Computed values

D022 NbGa<sub>3</sub>, -0.8% uniaxial strain along [001] / HSEsol (remark: without LO-TO splitting) / top zone-centre optical mode 257 cm^-1
RbRhSe<sub>2</sub> (R-3m) / revTPSS / m<sub>e</sub>* 0.29 mₑ
Cu<sub>2</sub>ZnI<sub>4</sub> (I-42m), +2% uniaxial strain along [100], other dimensions held / GW (G0W0 from r2SCAN) / theoretical minimum vertical band gap 2.849 eV [experimental value: Cu2ZnI4 (I-42m): band gap 3.1 eV (film, optical absorption)]
La<sub>2</sub>CuSi (Pmmm) / MACE-MPA-0 (machine-learned potential) (remark: doubtful: it relaxed to a cell whose proportions differ from the given one's by over 8%) / lowest Γ-point phonon frequency excluding acoustic modes (imaginary reported as negative) 48.01 cm^-1